CsHg₄K₃Sb₄ (No. 10), ε_[100] = +1.5%, uniaxial
functional: DFT (PBE)
distance from mercury to the furthest atom in its first coordination sphere: 2.861 angstrom
average strain perpendicular to the loading direction: -0.486 %

Al₅As₃InN₃ (No. 156)
functional: PET-OMAD-S (machine-learned potential)
remark: without LO-TO splitting
highest Γ-point phonon frequency: 673 cm^-1

AuGa₂InSb₄ (No. 25)
functional: PET-OMat-S (machine-learned potential)
isotropic shear modulus μ (Hill approximation): 12.58 GPa
E_Hill: 34.38 GPa
polycrystalline Poisson's ratio ν (Hill average): 0.366
longitudinal sound velocity v_l (polycrystalline): 3.106 km/s
v_t (polycrystal): 1.427 km/s
Debye characteristic temperature from elastic data: 151.5 K

cubic Laves phase Pd₂Sr (No. 227)
functional: DFT (PBEsol)
compression modulus: 97 GPa

TiOCl, sheet
functional: DFT (PBEsol)
nearest-neighbor distance averaged over all atoms: 2.124 angstrom
vertical height h between the lowest and highest atoms: 4.909 angstrom
unit cell dimension a: 3.215 angstrom
lattice constant b: 3.974 angstrom
mean distance between the titanium site and the 4 closest atoms: 2.022 angstrom

AlAs₂Ga₂Sb (No. 8), (001)-plane biaxial strain: +2%
functional: DFT (PBEsol)
calculated E_g^dir: 0.397 eV

AsGa₂N (No. 156)
functional: SCAN
formation energy from the elements: -0.11 eV/atom

Al₂AsSb (No. 160), (11-20)-plane biaxial strain: +2%
functional: PET-OMAD-S (machine-learned potential)
lowest ω_opt(Γ) (< 0 if imaginary): 63.88 cm^-1

CuSe₆Sr₂W (No. 225)
functional: PET-OMAD-S (machine-learned potential)
remark: without LO-TO splitting
highest Γ-point phonon frequency: 268 cm^-1

CdZn3S3Se (P3m1), +4.5% biaxial strain in the (0001) plane
functional: Stillinger-Weber (force field)
remark: without LO-TO splitting
highest Γ-point phonon frequency: 441 cm^-1

InGaTe2 (I222), +2.4% biaxial strain in the (001) plane
functional: DFT (PBEsol)
distance from indium to the furthest atom in its first coordination sphere: 3.541 angstrom
strain along the (001) plane normal: -1.787 %

C₂NbTa (No. 123)
functional: SevenNet-l3i5 (machine-learned potential)
elastic tensor component C44: 117.5 GPa

Al₂Co (No. 164), at 2 GPa
functional: DFT (PBEsol)
ΔV/V: -1.538 %

sodalite-type Al₆Cd₄O₁₂S, ε_[111] = -3%, uniaxial
functional: DFT (PBE)
unit cell dimension a: 8.914 angstrom
ρ: 3.923 g/cm3
nearest-neighbor distance averaged over all atoms: 1.880 angstrom
min. O–1NN distance: 1.762 angstrom
distance from oxygen to the furthest atom in its first coordination sphere: 1.774 angstrom
average strain perpendicular to the loading direction: 0.980 %
observed: unstrained Al6Cd4O12S (I-43m): a = 8.82 Å (powder)

Al₃As₂Sb (No. 119), (001)-plane biaxial strain: +2%
functional: PET-OMAD-S (machine-learned potential)
volume per atom: 25.3 Å³ per atom

Mo₃N₂W (No. 44), (001)-plane biaxial strain: +1.5%
functional: DFT (PBEsol)
unit cell dimension a: 4.244 angstrom
lattice constant b: 4.271 angstrom
c-axis length: 7.927 angstrom
ρ: 11.55 g/cm3
nearest-neighbor distance averaged over all atoms: 2.073 angstrom
min. W–1NN distance: 2.062 angstrom